Computed values

| compound | space group | measured | theory | volume [Å3/atom] |
|---|---|---|---|---|
| MgGe2O5 | #15 | - | r2SCAN | 10.6 |
| Zn3CoAl8O16 | #115 | - | r2SCAN+U | 9.4 |
| KPbPS4 | Pnma | volume 26.24 Å³/atom (diffraction) | r2SCAN+rVV10 | 25.5 |
| HfP2O6F2 | P-3m1 | - | r2SCAN+rVV10 | 13.3 |
| LiSrBO3 | P21/c | volume 11.64 Å³/atom (diffraction) | r2SCAN | 11.7 |
| Co2AlO4 | #74 | - | r2SCAN+U | 9.5 |
| gold(II) fluoride (AuF2) | #71 | - | r2SCAN+rVV10 | 15.4 |
| technetium(IV) oxide (TcO2) | #14 | - | r2SCAN | 10.8 |